Compound  Space group  System  Method  Remark  Volume per atom [Å^3/atom]  measured
rock-salt LuSe  -  -  r2SCAN+D4  -  21.7  volume 21.67 Å³/atom (diffraction)
B2NP  P3m1  at 2 GPa  rev-vdW-DF2  -  9.7  -
Ge2O8SiSn  P3  at 5 GPa  GGA-PBE  -  16.9  -
Ca3Ag3P2As  P-6  -3% uniaxial strain along [1-100]  PET-OMat-S (machine-learned potential)  -  20.5  -
AlGa2InSb4  Cm  at 1.5 GPa  GGA-PBE  -  30.5  -
PRh2  Fm-3m  -  GGA-PBEsol  -  13.9  volume 13.90 Å³/atom (diffraction)
BaFeO10V3  P-1  -  PBE+U  -  14.2  -
Se  P3_121  -  r2SCAN+D3(BJ)  doubtful: it relaxed to a cell whose proportions differ from the given one's by over 8%  26.9  volume 27.26 Å³/atom (diffraction)
PbSe5Sn4  I4/mmm  -  GGA-PBE  -  28.6  -
AlGaHf2  Cmmm  -  GGA-PBE  -  18.6  -
HfTiO4  P-4m2  -  GGA-PBE  -  10.7  -
wurtzite MgTe  P63mc  -  r2SCAN+SOC  -  33.8  volume 32.42 Å³/atom (diffraction)
trigonal Te  P3_121  at 4 GPa  PBE+D3(BJ)  -  29.3  Te (P3121) at ambient pressure: volume 34.00 Å³/atom (diffraction)
Co2Pd3Si10  I4/mmm  +1.6% biaxial strain in the (001) plane  vdW-DF  -  15.9  -
HLi4P  I4_1/a  -  PBE+D3(BJ)  -  13.3  -
WMoS3Se  P3m1  -  PBE+D3(BJ)  -  17.9  -
GeSSe  C2  I212121 order  GGA-PBEsol  -  25.1  -
Cu2NiRh2  Immm  -  SevenNet-0 (machine-learned potential)  -  12.8  -
AsTa  I4_1md  -  r²SCAN  -  17.4  -
Ge4Si3Sn  Amm2  -1% biaxial strain in the (010) plane  PET-OMAD-S (machine-learned potential)  -  22.6  -
FeSSe  Pmn2_1  -1.2% biaxial strain in the (100) plane  GGA-PBEsol  -  14.3  -
GeMo2NbSi5  Cm  -  r²SCAN  -  14.0  -
fluorite-type PtSn2  Fm-3m  -  MACE-MPA-0 (machine-learned potential)  -  23.5  volume 22.19 Å³/atom (diffraction)
AsB2N  R3m  -  GGA-PBEsol  -  9.7  -
GeNbSiTa  Pmm2  -  GGA-PBEsol  -  16.1  -
rock-salt CTa  Fm-3m  -1.5% uniaxial strain along [001]  GGA-PBE  -  11.0  unstrained CTa (Fm-3m): volume 11.04 Å³/atom (diffraction)
Al6Ni5Rh  P4/mmm  -  LDA  -  11.7  -
S2Se4Sn2Ti  P3m1  +2% uniaxial strain along [11-20]  PBE+D3(BJ)  -  23.2  -
GeHfO4  Cmmm  -  PET-OMAD-S (machine-learned potential)  -  10.9  GeHfO4 (I41/a): volume 10.34 Å³/atom (diffraction)
MgO2Zn  P3m1  -  MACE-MPA-0 (machine-learned potential)  -  12.3  -
kyanite (Al2O5Si)  -  -  rigid-ion Morse (force field)  -  9.1  volume 9.14 Å³/atom (diffraction)
α-Al2O3  R-3c  -  GGA-PBEsol  -  8.6  volume 8.47 Å³/atom (diffraction)